Calculated properties

Q: What does DFT-r2SCAN give for rhombohedral InSSc2 [R-3m]?
A: The modulus of elasticity in shear is 46 GPa and the E-modulus is 117 GPa.

Task: estimate the r2SCAN+rVV10 result for triclinic F3GeTl [P1].
Answer: formation enthalpy -2.1 eV atom⁻¹

Task: estimate the DFT-r2SCAN result for KYMg17 [R3m].
Answer: B_0 35 GPa

Task: estimate the RPBE result for the (0001) surface of hexagonal Ba2CdCu [P6_3/mmc].
Answer: RPBE ΔE_ads(*N) -0.21 eV

Q: What does r2SCAN+U give for Ba24Mn7O36(AsO4) [Imm2]?
A: The ρ_calc is 5.80 g cm⁻³ and the energy relative to competing phases is 47 meV/atom.

Task: estimate the r2SCAN+rVV10 result for orthorhombic AsSbSe3 [Pnma].
Answer: magnetic moment 0.0 μB/atom

Task: estimate the r2SCAN+rVV10 result for La6Ir3Sn [P21/m].
Answer: Wulff shape elongation 1.06, flatness of the equilibrium crystal shape 1.168, percentage area of the main crystallographic form in the equilibrium habit 23 %, mean surface energy of the equilibrium morphology 0.94 J/m², energy of formation for a particle 5 nanometres in size -0.506 eV atom⁻¹ and equilibrium morphology sphericity 0.92

Q: What does DFT-r2SCAN give for a neutral Zn vacancy in MgZn2Se3 [Cc] (Zn-rich)?
A: The formation enthalpy is 4.1 eV.

Q: What does DFT-r2SCAN give for BaCa2RuO5 [Immm]?
A: The mean atomic volume is 14 Å³ per atom.

Task: estimate the DFT-r2SCAN result for LiIn2AsTe2 [I-4m2] (no spin).
Answer: ρ_calc 4.98 g cm⁻³ and E_coh 2.94 eV atom⁻¹

Task: estimate the DFT-r2SCAN result for the (001) surface of tetragonal AlGaSb2 [P-4m2].
Answer: surface energy per unit area 0.7 J/m²

Q: What does DFT-r2SCAN give for the (10-11) surface of Co3In2 [R-3m]?
A: The work function φ is 4.5 eV.

Task: estimate the the study of a defect (r2SCAN, against HSE06's band edges) result for Ga on Sn's site in Be2Sn2AsP3 [C2].
Answer: defect formation energy at mid-gap under the most favorable growth conditions 0.05 eV and mid-gap defect formation energy minimised over sites and allowed chemical potentials 0.05 eV

Q: What does HSE06+D3 give for Ba2Bi2O2Te3 [C2/m]?
A: The mean atomic volume is 28 Å³ per atom.

Task: estimate the DFT-r2SCAN result for the (101) surface of tetragonal Al2Au2Ce [P4/nmm].
Answer: surface energy per unit area 1.4 J/m²

Task: estimate the r2SCAN+rVV10 result for wurtzite AlN [P63mc] (no spin).
Answer: formation enthalpy -1.7 eV atom⁻¹
As measured, AlN (P63mc) has a formation enthalpy of -318 kJ/mol (298 K, Kubaschewski thermochemical tables).

Q: What does DFT-r2SCAN give for the (114) surface of tetragonal As16Be8GaSn7 [I-4]?
A: The surface energy per unit area is 0.8 J/m².

Task: estimate the DFT-HSE06 result for orthorhombic BeGeIn2N4 [Pmn2_1].
Answer: calculated smallest direct gap 2.14 eV and calculated band gap including spin-orbit coupling 2.14 eV

Task: estimate the DFT-HSE06 result for post-perovskite CaO3Pt.
Answer: calculated smallest direct gap 3.22 eV

Task: estimate the DFT-r2SCAN result for the (10-10) surface of hexagonal BaPt5 [P6/mmm].
Answer: surface energy per unit area 1.5 J/m²

Q: What does DFT-r2SCAN give for Co7Ge8TaTe8 [P1]?
A: The ρ_calc is 8.19 g cm⁻³, the E_coh is 3.82 eV atom⁻¹ and the density of states at the Fermi level is 0.076 per eV per atom.

Q: What does NEVPT2 give for monoclinic LiMgO2Rb [C2/m] (ion: Co2+, site: Mg)?
A: The Co²⁺ ⁴T_1(F) absorption band energy is 0.9 eV and the Co²⁺ ⁴A_2 → ⁴T_1(P) transition energy is 2.48 eV.

Q: What does DFT-r2SCAN give for GeSi3O8 [P3221]?
A: The modulus of elasticity in shear is 39 GPa and the E-modulus is 90 GPa.

Q: What does DFT-r2SCAN give for tetragonal AlGaLa [I4_1md]?
A: The √⟨v_F²⟩ is 4.69 10⁵ m/s, the a-axis plasma energy ħω_p is 3.75 eV, the unscreened plasma frequency along b is 3.75 eV and the c-axis plasma frequency is 3.61 eV.

Task: estimate the DFT-HSE06 result for tetragonal GaO6TaTi [P4_2nm] (remark: without LO-TO splitting).
Answer: top zone-centre optical mode 862 1/cm

Q: What does r2SCAN+rVV10 give for NaH2As3O9 [P-1]?
A: The calculated band gap is 3.8 eV.

Task: estimate the r2SCAN+rVV10 result for the (010) surface of CaLa2PtO6 [P21/c].
Answer: surface energy per unit area 1.6 J/m²

Q: What does r2SCAN+rVV10 give for the (20-1) surface of Cu2Al2TeS3 [C2]?
A: The surface energy per unit area is 0.6 J/m².

Q: What does DFT-r2SCAN give for the (100) surface of Cr3Si-type trimolybdenum silicide?
A: The work function φ is 4.4 eV.

Task: estimate the DFT-r2SCAN result for orthorhombic O3SbSc [Pmmn].
Answer: formation enthalpy -2.3 eV atom⁻¹

Q: What does r2SCAN+rVV10 give for monoclinic KLaP2S6 [P2_1/c]?
A: The ρ_calc is 2.99 g cm⁻³, the energy relative to competing phases is -33 meV/atom and the E_coh is 4.28 eV atom⁻¹.

Q: What does DFT-r2SCAN give for orthorhombic Ga9Ho2Ru3 [Cmcm]?
A: The mean atomic volume is 16 Å³ per atom.